First-principles data

r²SCAN run on cubic YCu7O12 (space group Im-3) finished: net spin moment = 0.0 μ_B/atom
r²SCAN run on hexagonal MnIrGa (space group P63/mmc) finished: net spin moment = 0.0 μ_B/atom
HSE run on orthorhombic TlGeBr3 (space group Pnma) finished: calculated direct gap Eg^dir = 3.05 eV
r²SCAN run on triclinic Pd6As2Se11 (space group P1) finished: ΔEf = -0.3 eV atom⁻¹
r²SCAN run on hexagonal LuMg3N3 (space group P63/mmc) finished: average volume per atom = 13 Å^3/atom
r2SCAN+rVV10 run on tetragonal UPS (space group P4/nmm) finished: average volume per atom = 20 Å^3/atom; vs measured: volume 19.34 Å³/atom (diffraction)
r²SCAN run on hexagonal GdCo3Si2 (space group P6/mmm) finished: net spin moment = 1.2 μ_B/atom
r²SCAN run on Rh2CrSb (space group I4/mmm) finished: crystal density = 10.34 g/cm3, decomposition energy (negative if stable) = -26 meV per atom, cohesive energy per atom = 4.59 eV atom⁻¹, DOS(EF) = 0.56 per eV per atom
GGA-PBE run on C15 CaAl2 finished: ΔEf = -0.3 eV atom⁻¹; vs measured: formation enthalpy -100 kJ/mol
r2SCAN+U run on orthorhombic ZnCrF7 (space group Imma) finished: average volume per atom = 14 Å^3/atom
r²SCAN run on cubic calcium chloride (space group Fm-3m) finished: electronic part of the relative permittivity at the r²SCAN level = 2.97
r2SCAN+U run on orthorhombic Sm3FeO6 (space group Cmc21) finished: modulus of rigidity (G) = 60 GPa, tensile modulus = 157 GPa
r2SCAN+D3 run on α-V2O5 (space group Pmmn) finished: average volume per atom = 12 Å^3/atom; vs measured: volume 12.65 Å³/atom (diffraction)
r2SCAN+U run on Ba2FeRuO6 (space group P-6m2) finished: ΔEf = -2.2 eV atom⁻¹
r2SCAN+rVV10 run on Ra4PbTe5 (space group I4/mmm) finished: average volume per atom = 45 Å^3/atom
r²SCAN run on BaNbO3 (space group P63/mmc) finished: net spin moment = 0.0 μ_B/atom
PBEsol+DMFT at 600 K run on hexagonal BaSr3Mn4O12 (space group P-6m2) finished: minimum of the magnetic-ion character at the VBM and at the CBM (DMFT, 0 if gapless or if the gap is set by a wide band) = 61 %, mean persistent Mn moment (DMFT) = 2.9 Bohr magnetons
GGA-PBE run on SiB2O5 (space group I-4) finished: net spin moment = 0.0 μ_B/atom
GGA-PBE run on LiScSi2O6 pyroxene (space group C2/c) finished: calculated energy band gap = 5.0 eV
r²SCAN run on orthorhombic MgTi2Rh5Pd4 (space group Pmm2) finished: ΔEf = -0.6 eV atom⁻¹
r²SCAN run on trigonal CaMn2Sb2 (space group P-3m1) finished: average volume per atom = 26 Å^3/atom
r²SCAN run on AcOBr (space group P4/nmm) finished: crystal density = 7.61 g/cm3, decomposition energy (negative if stable) = -189 meV per atom; vs measured: density 7.89 g/cm³ (298 K)
LDA against the same mixture run on triclinic Li2Mg5Ni3O10 (space group P-1), compare: mixture finished: ΔE_LDA vs. competing-phase mixture = 27 meV per atom
GGA-PBE run on rhombohedral Co4AlSi3 (space group R3) finished: crystal density = 6.44 g/cm3, decomposition energy (negative if stable) = 18 meV per atom, cohesive energy per atom = 5.23 eV atom⁻¹, DOS(EF) = 0.63 per eV per atom